{"compound": "Ga₄P₂AsSb", "space_group": "I4̄", "system": "+1.6% equibiaxial strain in (110)", "method": "PBEsol", "lattice parameter along the a axis [angstrom]": 5.686, "length of lattice vector c [angstrom]": 11.45, "density [g/cc]": 4.824, "⟨d_NN⟩ [angstrom]": 2.421, "smallest first-neighbour distance of arsenic [angstrom]": 2.480, "longest As–neighbour distance in the first coordination sphere [angstrom]": 2.502}
{"compound": "IrSn₂", "space_group": "Fm3̄m", "method": "PBEsol", "lattice parameter along the a axis [angstrom]": 6.349, "density [g/cc]": 11.15, "⟨d_NN⟩ [angstrom]": 2.749, "experiment": "a = 6.338 Å (fluorite type)"}
{"compound": "HfZr₃O₈", "space_group": "P4̄m2", "system": "+1.5% equibiaxial strain in (001)", "method": "PBE", "lattice parameter along the a axis [angstrom]": 3.671, "length of lattice vector c [angstrom]": 10.48, "density [g/cc]": 6.819, "⟨d_NN⟩ [angstrom]": 2.091, "smallest first-neighbour distance of oxygen [angstrom]": 2.088, "longest O–neighbour distance in the first coordination sphere [angstrom]": 2.093}
{"compound": "Sn₄GeSi₃", "space_group": "R3m", "method": "PBEsol", "lattice parameter along the a axis [angstrom]": 4.224, "length of lattice vector c [angstrom]": 42.23, "density [g/cc]": 4.823, "⟨d_NN⟩ [angstrom]": 2.555, "smallest first-neighbour distance of germanium [angstrom]": 2.525, "longest Ge–neighbour distance in the first coordination sphere [angstrom]": 2.647}
{"compound": "ZrTiSi2", "space_group": "P21/m", "system": "+0.5% biaxial strain in the (010) plane", "method": "PBE", "lattice parameter along the a axis [angstrom]": 5.209, "b-axis lattice constant [angstrom]": 3.709, "length of lattice vector c [angstrom]": 6.845, "density [g/cc]": 4.904, "⟨d_NN⟩ [angstrom]": 2.553, "smallest first-neighbour distance of silicon [angstrom]": 2.429}
{"compound": "Pb2TiSnO6", "space_group": "Pmm2", "system": "-0.75% biaxial strain in the (001) plane", "method": "PBEsol", "lattice parameter along the a axis [angstrom]": 3.968, "b-axis lattice constant [angstrom]": 7.876, "length of lattice vector c [angstrom]": 4.191, "density [g/cc]": 8.583, "⟨d_NN⟩ [angstrom]": 2.044, "smallest first-neighbour distance of lead [angstrom]": 2.499}
{"compound": "NbMoS₄", "space_group": "P2/m", "system": "at a pressure of 1 GPa", "method": "PBE+D3(BJ)", "lattice parameter along the a axis [angstrom]": 5.665, "b-axis lattice constant [angstrom]": 3.236, "length of lattice vector c [angstrom]": 5.601, "density [g/cc]": 5.128, "⟨d_NN⟩ [angstrom]": 2.427, "mean Mo-site bond distance (CN = 6) [angstrom]": 2.421}
{"compound": "CuS", "space_group": "P4₂/mmc", "system": "+3% equibiaxial strain in (001)", "method": "PBEsol", "lattice parameter along the a axis [angstrom]": 3.528, "length of lattice vector c [angstrom]": 5.794, "density [g/cc]": 4.403, "⟨d_NN⟩ [angstrom]": 2.283, "smallest first-neighbour distance of sulfur [angstrom]": 2.283, "longest S–neighbour distance in the first coordination sphere [angstrom]": 2.283, "experiment": "unstrained CuS (covellite, P63/mmc): density 4.7 g/cm³"}
{"compound": "InGa₃Sb₄", "space_group": "R3m", "system": "at a pressure of 8 GPa", "method": "PBE", "lattice parameter along the a axis [angstrom]": 4.267, "length of lattice vector c [angstrom]": 41.93, "density [g/cc]": 6.111, "⟨d_NN⟩ [angstrom]": 2.591, "smallest first-neighbour distance of gallium [angstrom]": 2.566, "longest Ga–neighbour distance in the first coordination sphere [angstrom]": 2.595}
{"compound": "Pb₂ScTaO₆", "space_group": "P4/mmm", "system": "at a pressure of 8 GPa", "method": "PBE", "lattice parameter along the a axis [angstrom]": 4.026, "length of lattice vector c [angstrom]": 8.122, "density [g/cc]": 9.285, "⟨d_NN⟩ [angstrom]": 2.132}
{"compound": "TaWSe4", "space_group": "P-6m2", "system": "-0.75% uniaxial strain along [11-20]", "method": "PBE+D3(BJ)", "lattice parameter along the a axis [angstrom]": 3.359, "length of lattice vector c [angstrom]": 12.55, "density [g/cc]": 9.259, "⟨d_NN⟩ [angstrom]": 2.560, "smallest first-neighbour distance of tantalum [angstrom]": 2.577, "longest Ta–neighbour distance in the first coordination sphere [angstrom]": 2.583, "experiment": "unstrained W0.50Ta0.50Se2 (alloy, CdCl2 type, R-3m): density 8.999 g/cm³ (powder, X-ray density)"}
{"compound": "HfTiTe₄", "space_group": "P3̄m1", "system": "uniaxial strain ∥ [112̄0]: -1.5%", "method": "PBE+D3(BJ)", "lattice parameter along the a axis [angstrom]": 3.787, "length of lattice vector c [angstrom]": 12.97, "density [g/cc]": 7.663, "⟨d_NN⟩ [angstrom]": 2.804, "smallest first-neighbour distance of titanium [angstrom]": 2.757, "longest Ti–neighbour distance in the first coordination sphere [angstrom]": 2.768}
{"compound": "Sr2WO5", "space_group": "Pnma", "method": "PBE", "lattice parameter along the a axis [angstrom]": 7.330, "b-axis lattice constant [angstrom]": 5.600, "length of lattice vector c [angstrom]": 11.05, "density [g/cc]": 6.428, "⟨d_NN⟩ [angstrom]": 2.060}
{"compound": "TiMoCo", "space_group": "Ima2", "method": "PBEsol", "lattice parameter along the a axis [angstrom]": 4.797, "b-axis lattice constant [angstrom]": 5.843, "length of lattice vector c [angstrom]": 5.874, "density [g/cc]": 8.180, "⟨d_NN⟩ [angstrom]": 2.470}
{"compound": "K₂AgFeF₆", "space_group": "Fm3̄m", "system": "uniaxial strain ∥ [111]: -2%", "method": "PBE", "remark": "not the ground state", "lattice parameter along the a axis [angstrom]": 8.725, "density [g/cc]": 3.561, "⟨d_NN⟩ [angstrom]": 2.221, "smallest first-neighbour distance of silver [angstrom]": 2.394, "longest Ag–neighbour distance in the first coordination sphere [angstrom]": 2.394, "mean strain normal to the load axis [%]": 0.784}
{"compound": "HfSn3S8", "space_group": "R-3m", "method": "PBEsol", "lattice parameter along the a axis [angstrom]": 7.321, "length of lattice vector c [angstrom]": 17.80, "density [g/cc]": 4.769, "⟨d_NN⟩ [angstrom]": 2.559, "smallest first-neighbour distance of tin [angstrom]": 2.563, "longest Sn–neighbour distance in the first coordination sphere [angstrom]": 2.576}
{"compound": "Al3AsSb2", "space_group": "Imm2", "system": "-1% biaxial strain in the (001) plane", "method": "PBE", "lattice parameter along the a axis [angstrom]": 4.249, "b-axis lattice constant [angstrom]": 12.73, "length of lattice vector c [angstrom]": 6.113, "density [g/cc]": 4.010, "⟨d_NN⟩ [angstrom]": 2.552, "smallest first-neighbour distance of antimony [angstrom]": 2.666}
{"compound": "In₂Ga₃N₅", "space_group": "R3m", "system": "-2.4% equibiaxial strain in (0001)", "method": "PBEsol", "lattice parameter along the a axis [angstrom]": 3.234, "length of lattice vector c [angstrom]": 41.49, "density [g/cc]": 6.747, "⟨d_NN⟩ [angstrom]": 1.978, "smallest first-neighbour distance of gallium [angstrom]": 1.909, "longest Ga–neighbour distance in the first coordination sphere [angstrom]": 1.975}
{"compound": "TiIrO₄", "space_group": "Cmmm", "system": "uniaxial strain ∥ [001]: -2%", "method": "PBEsol", "lattice parameter along the a axis [angstrom]": 6.436, "b-axis lattice constant [angstrom]": 6.499, "length of lattice vector c [angstrom]": 2.997, "density [g/cc]": 8.056, "⟨d_NN⟩ [angstrom]": 1.960, "smallest first-neighbour distance of titanium [angstrom]": 1.953}
{"compound": "α-MgSO₄", "system": "uniaxial strain ∥ [010]: +0.8%", "method": "PBEsol", "lattice parameter along the a axis [angstrom]": 5.164, "b-axis lattice constant [angstrom]": 7.973, "length of lattice vector c [angstrom]": 6.471, "density [g/cc]": 3.001, "⟨d_NN⟩ [angstrom]": 1.568, "smallest first-neighbour distance of oxygen [angstrom]": 1.460, "experiment": "MgSO4 (Cmcm): a = 5.169, b = 7.868, c = 6.467 Å (4 K, diffraction, on the paper's own axes); unstrained MgSO4 (Cmcm): density 2.93 g/cm³"}
{"compound": "CsMgMnF6", "space_group": "Imma", "method": "PBE+U", "lattice parameter along the a axis [angstrom]": 7.253, "b-axis lattice constant [angstrom]": 7.754, "length of lattice vector c [angstrom]": 10.31}
{"compound": "CoNi₃Ge₂Si₂", "space_group": "Pm", "system": "+1.5% equibiaxial strain in (001)", "method": "PBEsol", "lattice parameter along the a axis [angstrom]": 5.371, "b-axis lattice constant [angstrom]": 3.307, "length of lattice vector c [angstrom]": 5.639, "density [g/cc]": 7.235, "⟨d_NN⟩ [angstrom]": 2.298, "smallest first-neighbour distance of germanium [angstrom]": 2.328}
{"compound": "Sc₅AlN₆", "space_group": "C2/m", "system": "uniaxial strain ∥ [100]: +2.25%", "method": "r²SCAN", "lattice parameter along the a axis [angstrom]": 16.66, "b-axis lattice constant [angstrom]": 3.134, "length of lattice vector c [angstrom]": 5.440, "density [g/cc]": 4.177, "⟨d_NN⟩ [angstrom]": 2.193, "smallest first-neighbour distance of scandium [angstrom]": 2.201}
{"compound": "PtAgCuAl", "space_group": "Pmmm", "system": "+1% equibiaxial strain in (001)", "method": "PBEsol", "lattice parameter along the a axis [angstrom]": 3.614, "b-axis lattice constant [angstrom]": 3.909, "length of lattice vector c [angstrom]": 4.039, "density [g/cc]": 11.45, "⟨d_NN⟩ [angstrom]": 2.662, "smallest first-neighbour distance of silver [angstrom]": 2.662}
{"compound": "BaCdAsF", "space_group": "P4/nmm", "method": "PBEsol", "lattice parameter along the a axis [angstrom]": 4.379, "length of lattice vector c [angstrom]": 9.411, "density [g/cc]": 6.326, "⟨d_NN⟩ [angstrom]": 2.698, "smallest first-neighbour distance of barium [angstrom]": 2.629, "longest Ba–neighbour distance in the first coordination sphere [angstrom]": 2.629, "experiment": "a = 4.401 Å (powder)"}
{"compound": "InGaSe2", "space_group": "P63mc", "method": "PBE+D3(BJ)", "lattice parameter along the a axis [angstrom]": 3.890, "length of lattice vector c [angstrom]": 16.38, "density [g/cc]": 5.299, "⟨d_NN⟩ [angstrom]": 2.569}
{"compound": "LiBS₂", "space_group": "R3m", "method": "PBE", "lattice parameter along the a axis [angstrom]": 3.377, "length of lattice vector c [angstrom]": 18.74, "density [g/cc]": 2.204, "⟨d_NN⟩ [angstrom]": 1.976}
{"compound": "tetragonal Nb₄N₃", "system": "at a pressure of 4 GPa", "method": "r²SCAN", "lattice parameter along the a axis [angstrom]": 4.376, "length of lattice vector c [angstrom]": 8.579, "density [g/cc]": 8.364, "⟨d_NN⟩ [angstrom]": 2.164, "mean distance between the Nb site and its first-shell neighbors [angstrom]": 2.184, "experiment": "Nb4N3 (γ, I4/mmm) at ambient pressure: a = 4.386, c = 8.683 Å; NbN0.75 (alloy, γ, I4/mmm) at ambient pressure: density 8.32 g/cm³ (pycnometric)"}
{"compound": "Ge₃Si₃N₈", "space_group": "R3̄m", "system": "+1% equibiaxial strain in (0001)", "method": "PBE", "lattice parameter along the a axis [angstrom]": 5.748, "length of lattice vector c [angstrom]": 13.98, "density [g/cc]": 5.157, "⟨d_NN⟩ [angstrom]": 1.919, "smallest first-neighbour distance of germanium [angstrom]": 1.910, "longest Ge–neighbour distance in the first coordination sphere [angstrom]": 1.989}
{"compound": "GeO2", "space_group": "C2/c", "system": "-0.5% biaxial strain in the (001) plane", "method": "PBEsol", "lattice parameter along the a axis [angstrom]": 9.137, "b-axis lattice constant [angstrom]": 4.940, "length of lattice vector c [angstrom]": 9.051, "density [g/cc]": 3.725, "⟨d_NN⟩ [angstrom]": 1.737, "smallest first-neighbour distance of oxygen [angstrom]": 1.722, "experiment": "unstrained GeO2 (tetragonal, P42/mnm): density 6.28 g/cm³ (single crystal)"}
{"compound": "W2MoN3", "space_group": "Amm2", "method": "r²SCAN", "lattice parameter along the a axis [angstrom]": 2.878, "b-axis lattice constant [angstrom]": 2.862, "length of lattice vector c [angstrom]": 14.88, "density [g/cc]": 13.70, "⟨d_NN⟩ [angstrom]": 2.179, "smallest first-neighbour distance of molybdenum [angstrom]": 2.197}
{"compound": "Co₂Ni₆Si₃Ge", "space_group": "P3m1", "system": "at a pressure of 10 GPa", "method": "PBEsol", "lattice parameter along the a axis [angstrom]": 3.840, "length of lattice vector c [angstrom]": 9.695, "density [g/cc]": 8.410, "⟨d_NN⟩ [angstrom]": 2.280, "smallest first-neighbour distance of silicon [angstrom]": 2.219, "longest Si–neighbour distance in the first coordination sphere [angstrom]": 2.556}